Calculated properties

PET-OMAD-S (machine-learned potential) predicts that Ir2TiAl4 (R-3m) (on the lattice of Ir2CuAl4) (remark: without LO-TO splitting) has a highest-frequency Γ mode without LO–TO splitting of 416 1/cm.
DFT (PBEsol) gives FrRb₂Ag₃Sb₂ (#166) an electron effective mass m* of 0.27 mₑ.
HSE03 predicts that L11 PtCu (#166) has a computed energy band gap of 0.00 eV.
HSE06 hybrid DFT gives MgNbSb (#129) a min. optical phonon freq. at Γ (imag. as negative) of 83.57 1/cm.
mBEEF predicts that Cu₂HgPbS₄ (#121) has a cell volume per atom of 22.4 Å3/atom.
r2SCAN meta-GGA predicts that Ta2ZrSi3C6 (P3m1) has a min. optical phonon freq. at Γ (imag. as negative) of 26.13 1/cm.
r2SCAN meta-GGA gives HfGeN₂O (#107) a harmonic average of the effective mass of holes over crystal directions of 0.633 mₑ.
DFT-LDA predicts that AlGeTe3 (P-31m) has a cell volume per atom of 28.7 Å3/atom.
r2SCAN0 gives SrPbF₆ (#148) a computed E_g (direct) of 7.628 eV.
r2SCAN+D3(BJ) gives stibnite Sb₂S₃ a computed E_g (direct) of 1.624 eV. When it is measured, the smallest direct gap is 1.72 eV (single crystal, optical absorption).
r2SCAN meta-GGA predicts that AlGa₂BSb₃As (#6) (remark: doubtful: the gap is so narrow that the bands may be crossed or inverted) has a computed energy band gap of 0.03 eV.
GFN1-xTB (tight binding) gives 3R graphite (C) a cell volume per atom of 8.6 Å3/atom. As measured, it has a volume of 8.74 Å³/atom (diffraction).
r2SCAN meta-GGA gives KTlAu4Nb2S8 (Pm) a min. optical phonon freq. at Γ (imag. as negative) of -30.96 1/cm.
DSH gives Na₄Ag₂BrCl₅ (#65) a computed energy band gap of 4.99 eV.
PET-OMAD-S (machine-learned potential) predicts that CsCl-type BaTe has a cell volume per atom of 36.4 Å3/atom. Experiment gives BaTe (Fm-3m) a volume of 42.62 Å³/atom (diffraction).
SCAN+rVV10 gives In4PNSb2 (Amm2) a cell volume per atom of 26.5 Å3/atom.
DFT (PBEsol) gives titanite-type CaSi₂O₅ (#15) (remark: without LO-TO splitting) a highest-frequency Γ mode without LO–TO splitting of 998 1/cm.
HSE06 hybrid DFT predicts that CsRbCaBr₄ (#107) (same cell size and shape as CsRbCaCl₄) has a computed energy band gap of 5.82 eV.
DFT (PBEsol) predicts that MoAlB4 (P6/mmm) (-2.4% uniaxial strain along [1-100], other dimensions held) has a min. optical phonon freq. at Γ (imag. as negative) of 142.1 1/cm.
revTPSS gives AgSeO₄ (#2) (same cell size and shape as AgSO₄) a density of states within about 0.4 eV of the Fermi energy of 0.346 states/eV per atom.
optB88-vdW gives Ruddlesden-Popper Ba₂SnO₄ (#139) ([001] axis strained uniaxially by +0.5%) a computed E_g (direct) of 3.194 eV.
HISS gives V2Co3Al (P4/mmm) a net magnetic moment μ of 0.84 μB/atom.
DFT (PBEsol) gives PtAu₂Zn (#123) (same cell size and shape as NiAu₂Zn) a density of states within about 0.2 eV of the Fermi energy of 0.232 states/eV per atom, a Drude plasma energy ħω_p averaged over directions of 5.030 eV, an in-plane Drude plasma frequency of 5.453 eV, a Drude plasma energy ħω_p along the c axis of 4.052 eV, a direction-averaged ρλ of 16.30 10⁻¹⁶ Ω m² and a ρ_0λ within the basal plane of 14.07 10⁻¹⁶ Ω m².
r2SCAN meta-GGA gives Ba₂CdTeO₆ (#148) (under biaxial strain of +1.2% in the (0001) plane) a cell length a of 5.997 Å, a c lattice constant of 14.33 Å, a crystal density of 6.814 g/cm3, a mean nearest-neighbor separation of 2.153 Å, a shortest Ba nearest-neighbour distance of 2.840 Å and a longest Ba–neighbour distance in the first coordination sphere of 3.168 Å.
r2SCAN meta-GGA gives Ba₄CuZn (#123) a ρ_ab (phonon-limited, 300 K) of 71.85 μΩ·cm, a phonon-limited resistivity along the c axis at 300 K of 74.47 μΩ·cm, a total EPC strength λ of 0.643 and a conduction-electron mean free path at 300 K of 3.196 nm.
SevenNet-0 (machine-learned potential) gives Nb₂VRh (#40) a cell volume per atom of 16.3 Å3/atom.
r2SCAN meta-GGA gives Sb4S5Te (C2/m) a density of states within about 0.2 eV of the Fermi energy of 0.044 states/eV per atom.
DFT (PBEsol) gives Ti₃In (#139) (+2% axial strain along [001] at fixed cross-section) (remark: without LO-TO splitting) a highest-frequency Γ mode without LO–TO splitting of 261 1/cm.
r2SCAN meta-GGA predicts that Pd2AuZn3 (P4/mmm) (+1% biaxial strain in the (001) plane) has an out-of-plane strain normal to (001) of -1.543 %.
r2SCAN meta-GGA predicts that NbAgCo₃Ni (#160) (remark: doubtful) has a polycrystalline transverse sound velocity of 3.018 km/s and an elastic Debye temperature θ_D of 429.8 K.
r2SCAN meta-GGA predicts that SrYAgS₂Se (#63) has a harmonic average of the effective mass of holes over crystal directions of 0.600 mₑ.
r2SCAN meta-GGA predicts that C15 YIr₂ (remark: without LO-TO splitting) has a highest-frequency Γ mode without LO–TO splitting of 221 1/cm.